Calculated properties

| Crystal | Space group | Case | Theory | Atomic volume [Å³ per atom] | lab value |
|---|---|---|---|---|---|
| orthorhombic BaYAgSe₃ | Cmcm, no. 63 | +1% isotropic strain within the (001) plane | r²SCAN | 28 | unstrained BaYAgSe3 (Cmcm): volume = 26.36 Å³/atom (diffraction) |